{"compound": "ScAl3N4", "space_group": "P3m1", "method": "PET-MAD-S 1.6 (machine-learned potential)", "volume [Å³ per atom]": 11}
{"compound": "MoWGeSi3", "space_group": "#123", "method": "MS2", "density of states within about 0.4 eV of the Fermi level [states/eV per atom]": 0.122}
{"compound": "MoZr3", "space_group": "#74", "method": "HSEsol", "density of states within about 0.4 eV of the Fermi level [states/eV per atom]": 0.766}
{"compound": "Ni2ZrSi2", "space_group": "#139", "method": "DFT (r2SCAN)", "volume [Å³ per atom]": 14, "measured": "volume = 13.61 Å³/atom (diffraction)"}
{"compound": "beta-brass (ZnCu)", "space_group": "Pm-3m", "method": "hybrid DFT (HSE06)", "theoretical band gap [eV]": 0.0, "measured": "band gap = 0 eV (metallic, no gap)"}
{"compound": "BiLi2IO6", "space_group": "#225", "method": "MACE-MPA-0 (machine-learned potential)", "formation energy [eV per atom]": -1.1}
{"compound": "CsH2I", "space_group": "#59", "method": "SevenNet-l3i5+D3(BJ) (machine-learned potential)", "volume [Å³ per atom]": 30}
{"compound": "SnV3N", "space_group": "#221", "method": "hybrid DFT (HSE06)", "density of states within about 0.2 eV of the Fermi level [states/eV per atom]": 0.528}
{"compound": "AuTaHf", "space_group": "#129", "method": "DFT (LDA)", "volume [Å³ per atom]": 18}
{"compound": "Pd2Ti2GeSi", "space_group": "#160", "method": "DFT-PBEsol", "lowest optical phonon at the zone centre (negative if imaginary) [cm⁻¹]": 65.04}
{"compound": "Al2Ir2La", "space_group": "#139", "method": "MACE-MPA-0 (machine-learned potential)", "elastic constant C44 [GPa]": 44.79, "Poisson's ratio (Hill average)": 0.302, "longitudinal speed of sound in a polycrystal [km/s]": 4.058, "transverse speed of sound in a polycrystal [km/s]": 2.161, "elastic Debye temperature [K]": 268.6}
{"compound": "Cu2Lu2S2TeSe", "space_group": "#8", "method": "DFT-PBEsol", "theoretical band gap [eV]": 0.6}
{"compound": "LiLaSTe", "space_group": "#166", "system": "+1.5% equibiaxial strain in (10-10), other strain components zero", "method": "HSE12s", "theoretical smallest direct gap [eV]": 3.246, "energy relative to the unstrained cell [meV/atom]": 3.732, "mean in-plane stress, positive in tension [GPa]": 1.393}
{"compound": "Mg4Ba2P2SbAs", "space_group": "#107", "method": "SevenNet-l3i5 (machine-learned potential)", "remark": "without LO-TO splitting", "highest zone-center phonon [cm⁻¹]": 359}
{"compound": "ZnLaSi", "space_group": "#129", "method": "hybrid DFT (HSE06)", "bulk modulus [GPa]": 52}
{"compound": "Sc2CuAsS2", "space_group": "#119", "method": "WC", "remark": "without LO-TO splitting", "highest zone-center phonon [cm⁻¹]": 355}